Calculated properties

Mn3PtNi4 (Cmmm), Fe substituting for Pt, 1 in 4 | r2SCAN | length of lattice vector a: 5.512 angstrom | unit-cell parameter b: 11.00 angstrom | c: 3.261 angstrom | average nearest-neighbor distance at the 12-coordinate dopant site: 2.571 angstrom | atomic volume change ΔΩ/Ω0: -0.560 %
CaLaPt4Sn2 (P-6m2), Sn-site Sb (Sb_{Sn}), 1/8 substitution | r2SCAN | length of lattice vector a: 4.573 angstrom | c: 9.402 angstrom | average nearest-neighbor distance at the 6-coordinate dopant site: 2.762 angstrom | atomic volume change ΔΩ/Ω0: 0.088 %
Ba4Si2SeS7 (P1) | r2SCAN | reciprocal of the direction-averaged inverse hole effective mass: 0.806 m₀ | ΔE_mix vs. P21/m Ba2SiSe4 and P21/m Ba2SiS4: 7.523 meV/atom
ZrSe2 (R-3m) | vdW-DF-cx | computed minimum vertical band gap: 1.067 eV; vs experimental value: ZrSe2 (P-3m1): smallest direct gap 1.61 eV
Ba4Bi2O (P21/m), neutral Ba vacancy defect (v_{Ba}) (site 3 of 3), 28-atom host supercell, chemical potentials taken from the elemental phases | HSE06 (remark: doubtful: it includes the strain energy of another functional's geometry) | energy of formation: 3.75 eV
Mn4As6S3 (R3m), Ge substituting for As (site 2 of 4), 1 in 12 | SCAN (remark: doubtful: it includes the strain energy of another functional's geometry) | substitution energy E_sub: 0.43 eV
(10-11)-oriented CaMg3 surface (P63/mmc), d_slab = 15.7 Å | r2SCAN | density of states within about 0.2 eV of the Fermi energy: 0.608 states/eV per atom
WRhNi2 (P4/mmm) | LDA | density of states within about 0.4 eV of the Fermi energy: 1.068 states/eV per atom
Fe (P6/mmm), (11-20) surface, 7.6 Å film | r2SCAN | net magnetic moment μ: 2.84 μ_B/atom
(100)-oriented Rb2HOCl surface (P21/m), d_slab = 12.5 Å | r2SCAN | surface formation energy: 0.20 J m⁻²
(001)-oriented TlTaSe3 surface (Pnma), d_slab = 14.7 Å | r2SCAN | electron affinity (EA): 4.73 eV
BaNiRuGe2 (I-4m2) | HSE03 | computed E_gap: 0.00 eV
Cd12Hg4PS15 (Imm2) | r2SCAN | length of lattice vector a: 8.263 angstrom | unit-cell parameter b: 8.290 angstrom | c: 23.86 angstrom
ordered NaLuSe1.25S0.75 (Cm) | r2SCAN | computed E_gap: 2.36 eV
CrS2 (R3m), neutral O interstitial, 48-atom cell | LDA | computed width of the largest electronic gap close to EF: 0.431 eV | computed electronic gap between occupied and empty levels: 0.431 eV
SnZnTe2 (P63mc), sheet, 2 layers thick | GW (G₀W₀@r²SCAN) | computed E_gap: 1.02 eV
At2Br (C2), sheet, number of layers: 1 | rVV10 | energy of cleavage: 0.31 J m⁻²
Cu4Rh2Ti5Al (I4mm) | MACE-MPA-0 (machine-learned potential) | Debye temperature from elastic wave velocities: 318.7 K
Pd2AgCu5 (I4/mmm), neutral antisite Ag on the Cu sublattice (Ag_{Cu}) (next to 2 Ag, 6 Cu and 4 Pd), 32-atom simulation cell | HSE06 | density of states within about 0.4 eV of the Fermi energy: 0.229 states/eV per atom
(110)-oriented Hf5Ru4In surface (P4/mmm), d_slab = 9.0 Å | PET-OMat-S (machine-learned potential) | surface formation energy: 1.81 J m⁻²
Cu3Si (Pmmn), Fe substituting for Cu (site 1 of 2), 1 in 24 | PBEsol | substitution energy E_sub: 0.08 eV
Sr2MgS3 (P-3m1), (10-10) surface, 3.5 Å film | HSE06 | surface formation energy: 0.92 J m⁻²
rhombohedral BiAlO3 (R3c), Ta substituting for Al, 1 in 8 | HSE06 | computed width of the largest electronic gap close to EF: 2.317 eV
Ag2FeCuAs2O8 (P-4) | PBEsol | enthalpy of formation: -0.85 eV/atom
Nb9SeS8 (R3m), two dopants in close proximity | r2SCAN | density of states within about 0.4 eV of the Fermi energy: 0.588 states/eV per atom | E_int of the pair (< 0 for attraction): -0.104 eV
Sr2IrPt3Al4 (C222) | r2SCAN | density of states within about 0.4 eV of the Fermi energy: 0.428 states/eV per atom
BeHg3Te4 (I-42m), (100) surface, 15.7 Å film | TASK (remark: doubtful: the cells may differ in a second way, such as a distortion that only some of them made, so their differences needn't come from the stated change) | electron affinity (EA): 3.81 eV
Sr2Cu (I4/mmm) | PBEsol | Debye temperature from elastic wave velocities: 181.7 K
rhombohedral Ba2BiTaO6, Bi-site Ag (Ag_{Bi}), 1/4 substitution | r²SCAN+D3(BJ)-ATM | substitution energy E_sub: 3.14 eV
TaSn4Se10 (P-3m1), Se-site Te (Te_{Se}) (site 2 of 5), 1/30 substitution | r²SCAN+D3(BJ) | length of lattice vector a: 3.770 angstrom | c: 31.30 angstrom | average nearest-neighbor distance at the 3-coordinate dopant site: 2.871 angstrom | atomic volume change ΔΩ/Ω0: 0.930 %
TaNb7 (I4/mmm), neutral Ta-on-Nb antisite (site 1 of 3), 32-atom cell, Ta-rich | PBEsol | energy of formation: -0.01 eV
Ca2Ag6Zn (P-3m1), Ag-site Ni (Ni_{Ag}), 1/18 substitution | HSE06 (remark: doubtful: it includes the strain energy of another functional's geometry) | substitution energy E_sub: 0.53 eV